DFT results

ordered Mg<sub>0.2</sub>Zn<sub>0.8</sub>O [R3m, No. 160] by DFT (PBE) -> lattice constant a 3.271 Å, lattice constant c 39.95 Å, density 4.923 g/cm³, mean distance to the nearest neighbour 1.998 Å
GeSi5N8 [R-3m], at 6 GPa by DFT (PBEsol) -> lattice constant a 5.506 Å, lattice constant c 13.55 Å, density 4.552 g/cm³, mean distance to the nearest neighbour 1.809 Å, shortest distance from Ge to its first shell of neighbours 1.946 Å, longest distance from Ge to its first shell of neighbours 1.946 Å
ordered Cd<sub>0.5</sub>Mg<sub>0.5</sub>Cl<sub>2</sub>, 2D slab by DFT (PBE) -> lattice constant a 3.770 Å, lattice constant b 6.572 Å, mean distance to the nearest neighbour 2.559 Å, height between the outermost atoms 2.856 Å, shortest distance from Cl to its first shell of neighbours 2.535 Å, longest distance from Cl to its first shell of neighbours 2.666 Å
α-SnO [P4/nmm], -1.2% biaxial strain in the (001) plane by r²SCAN+D3(BJ) -> lattice constant a 3.755 Å, lattice constant c 4.805 Å, density 6.605 g/cm³, mean distance to the nearest neighbour 2.210 Å, shortest distance from Sn to its first shell of neighbours 2.210 Å, longest distance from Sn to its first shell of neighbours 2.210 Å; vs observed: unstrained SnO (P4/nmm): a = 3.849, c = 4.894 Å (296 K, diffraction), density 6.4465 g/cm³ (273 K, specific gravity, calcined at 300 C)
Ni6GaSi [P4/mmm], -1% uniaxial strain along [110] by DFT-LDA -> lattice constant a 3.446 Å, lattice constant c 6.963 Å, density 9.037 g/cm³, mean distance to the nearest neighbour 2.416 Å, shortest distance from Ga to its first shell of neighbours 2.424 Å, longest distance from Ga to its first shell of neighbours 2.486 Å
LaMnGa2 [P4/mmm], +2.4% biaxial strain in the (001) plane by DFT (PBEsol) -> lattice constant a 3.360 Å, lattice constant c 6.902 Å, density 7.102 g/cm³, mean distance to the nearest neighbour 2.785 Å, shortest distance from Mn to its first shell of neighbours 2.712 Å, longest distance from Mn to its first shell of neighbours 2.712 Å
Cd<sub>2</sub>NF [R-3m, No. 166] by DFT (PBEsol) -> lattice constant a 3.440 Å, lattice constant c 16.53 Å, density 7.582 g/cm³, mean distance to the nearest neighbour 2.363 Å, shortest distance from F to its first shell of neighbours 2.543 Å, longest distance from F to its first shell of neighbours 2.543 Å
ordered Ni<sub>2</sub>Ge<sub>0.5</sub>Si<sub>0.5</sub> [P-6m2, No. 187] by DFT (PBE) -> lattice constant a 3.970 Å, lattice constant c 5.049 Å, density 8.084 g/cm³, mean distance to the nearest neighbour 2.354 Å, shortest distance from Ge to its first shell of neighbours 2.292 Å, longest distance from Ge to its first shell of neighbours 2.628 Å
stannic sulfide [Fd-3m, No. 227] by DFT (PBEsol) -> lattice constant a 10.35 Å, density 4.378 g/cm³, mean distance to the nearest neighbour 2.572 Å; vs observed: SnS2 (α): density 4.5 g/cm³
NiAuSn<sub>8</sub> [C222, No. 21] by DFT (PBEsol) -> lattice constant a 6.398 Å, lattice constant b 11.42 Å, lattice constant c 6.426 Å, density 8.522 g/cm³, mean distance to the nearest neighbour 2.713 Å
BaSrZr2O6 [Fm-3m], +1.6% biaxial strain in the (111) plane by DFT (PBEsol) -> lattice constant a 8.381 Å, density 5.682 g/cm³, mean distance to the nearest neighbour 2.263 Å, shortest distance from Ba to its first shell of neighbours 2.935 Å, longest distance from Ba to its first shell of neighbours 2.991 Å, strain normal to the (111) plane -1.233 %
HfMoN<sub>2</sub> [P-6m2, No. 187] by DFT (PBEsol) -> lattice constant a 2.929 Å, lattice constant c 5.782 Å, density 11.69 g/cm³, mean distance to the nearest neighbour 2.189 Å
LaPt<sub>3</sub>B [P6/mmm, No. 191], +0.8% biaxial strain in the (0001) plane by DFT (r2SCAN) -> lattice constant a 5.495 Å, lattice constant c 6.746 Å, density 13.84 g/cm³, mean distance to the nearest neighbour 2.429 Å, shortest distance from Pt to its first shell of neighbours 2.230 Å, longest distance from Pt to its first shell of neighbours 2.230 Å
ordered Mg<sub>0.5</sub>Cd<sub>0.5</sub>Te [R3m, No. 160], -0.75% biaxial strain in the (0001) plane by DFT (PBEsol) -> lattice constant a 4.544 Å, lattice constant c 22.49 Å, density 4.855 g/cm³, mean distance to the nearest neighbour 2.787 Å, shortest distance from Te to its first shell of neighbours 2.778 Å, longest distance from Te to its first shell of neighbours 2.809 Å
SnPtS<sub>4</sub> [P3m1, No. 156] by PBE+D3(BJ) -> lattice constant a 3.606 Å, lattice constant c 21.81 Å, density 5.980 g/cm³, mean distance to the nearest neighbour 2.482 Å
Sb2SeTe2 [R3m], -1.6% biaxial strain in the (0001) plane by PBE+D3(BJ) -> lattice constant a 4.126 Å, lattice constant c 29.60 Å, density 6.593 g/cm³, mean distance to the nearest neighbour 2.939 Å, shortest distance from Te to its first shell of neighbours 2.970 Å, longest distance from Te to its first shell of neighbours 3.160 Å
VNbO<sub>4</sub> [Pmma, No. 51], -1.5% uniaxial strain along [010] by DFT (PBE) -> lattice constant a 6.127 Å, lattice constant b 3.912 Å, lattice constant c 8.933 Å, density 3.224 g/cm³, mean distance to the nearest neighbour 1.885 Å, shortest distance from V to its first shell of neighbours 1.785 Å
RuRhCo<sub>2</sub>Al<sub>4</sub> [Pmm2, No. 25], +1.5% uniaxial strain along [001] by DFT (PBEsol) -> lattice constant a 2.915 Å, lattice constant b 4.085 Å, lattice constant c 16.61 Å, density 7.218 g/cm³, mean distance to the nearest neighbour 2.484 Å, shortest distance from Co to its first shell of neighbours 2.438 Å
Ni<sub>6</sub>BSi<sub>2</sub> [P-62m, No. 189] by DFT (PBEsol) -> lattice constant a 6.076 Å, lattice constant c 2.806 Å, density 7.758 g/cm³, mean distance to the nearest neighbour 2.212 Å; vs observed: a = 6.105, c = 2.875 Å (Fe2P type (C22))
NbMoSSe3 [P3m1] by rev-vdW-DF2 -> lattice constant a 3.338 Å, lattice constant c 12.73 Å, density 6.186 g/cm³, mean distance to the nearest neighbour 2.532 Å, shortest distance from Mo to its first shell of neighbours 2.439 Å, longest distance from Mo to its first shell of neighbours 2.557 Å
WRuIr<sub>2</sub> [Pmm2, No. 25], -1% uniaxial strain along [001] by DFT (PBEsol) -> lattice constant a 2.744 Å, lattice constant b 4.357 Å, lattice constant c 4.715 Å, density 19.71 g/cm³, mean distance to the nearest neighbour 2.680 Å, shortest distance from Ir to its first shell of neighbours 2.674 Å
NbTi<sub>3</sub>Si<sub>2</sub>Ge<sub>2</sub> [Pmmm, No. 47] by DFT (r2SCAN) -> lattice constant a 3.633 Å, lattice constant b 4.583 Å, lattice constant c 7.481 Å, density 5.838 g/cm³, mean distance to the nearest neighbour 2.600 Å, shortest distance from Ti to its first shell of neighbours 2.584 Å
CaOsO2S [P4/mmm] by DFT (PBE) -> lattice constant a 3.845 Å, lattice constant c 5.305 Å, density 6.233 g/cm³, mean distance to the nearest neighbour 2.228 Å
Cs<sub>2</sub>LiScCl<sub>6</sub> [Fm-3m, No. 225], at 4 GPa by DFT (PBEsol) -> lattice constant a 9.763 Å, density 3.786 g/cm³, mean distance to the nearest neighbour 2.640 Å, mean distance from the Sc site to its 6 nearest neighbours 2.435 Å
Pt<sub>2</sub>CuHg [Fm-3m, No. 225] by DFT (PBEsol) -> lattice constant a 6.268 Å, density 17.65 g/cm³, mean distance to the nearest neighbour 2.714 Å
Ta<sub>3</sub>Mo<sub>2</sub>CrN<sub>6</sub> [C2/m, No. 12], -1.5% biaxial strain in the (001) plane by DFT (PBE) -> lattice constant a 14.62 Å, lattice constant b 2.858 Å, lattice constant c 5.740 Å, density 12.06 g/cm³, mean distance to the nearest neighbour 2.149 Å, shortest distance from N to its first shell of neighbours 2.117 Å
Na<sub>3</sub>CuI<sub>4</sub> [R-3m, No. 166], at 1.5 GPa by DFT (PBE) -> lattice constant a 4.335 Å, lattice constant c 43.49 Å, density 4.505 g/cm³, mean distance to the nearest neighbour 3.059 Å, shortest distance from I to its first shell of neighbours 2.921 Å, longest distance from I to its first shell of neighbours 3.169 Å
platinum(IV) selenide, 2D slab by DFT (PBE) -> lattice constant a 3.747 Å, mean distance to the nearest neighbour 2.528 Å, height between the outermost atoms 2.617 Å, shortest distance from Pt to its first shell of neighbours 2.528 Å, longest distance from Pt to its first shell of neighbours 2.528 Å
MgHg<sub>3</sub>Zn<sub>2</sub>S<sub>6</sub> [P3m1, No. 156], -2.25% uniaxial strain along [0001] by DFT (PBE) -> lattice constant a 4.091 Å, lattice constant c 19.63 Å, density 5.538 g/cm³, mean distance to the nearest neighbour 2.441 Å, shortest distance from Zn to its first shell of neighbours 2.332 Å, longest distance from Zn to its first shell of neighbours 2.449 Å
CrCo<sub>2</sub>Al [Fm-3m, No. 225], +1% biaxial strain in the (111) plane by DFT (PBEsol) -> lattice constant a 5.664 Å, density 7.196 g/cm³, mean distance to the nearest neighbour 2.426 Å, shortest distance from Co to its first shell of neighbours 2.425 Å, longest distance from Co to its first shell of neighbours 2.462 Å, strain normal to the (111) plane -0.529 %; vs observed: unstrained CrCo2Al (L2_1, Fm-3m): a = 5.735 Å
L1₀-ordered AuAg by DFT (PBE) -> lattice constant a 2.910 Å, lattice constant c 4.210 Å, density 14.20 g/cm³, mean distance to the nearest neighbour 2.910 Å, shortest distance from Au to its first shell of neighbours 2.910 Å, longest distance from Au to its first shell of neighbours 2.944 Å
Cu<sub>6</sub>Al<sub>5</sub> [C2/c, No. 15], +3% biaxial strain in the (001) plane by DFT (PBEsol) -> lattice constant a 10.81 Å, lattice constant b 6.901 Å, lattice constant c 8.768 Å, density 5.364 g/cm³, mean distance to the nearest neighbour 2.449 Å, shortest distance from Cu to its first shell of neighbours 2.420 Å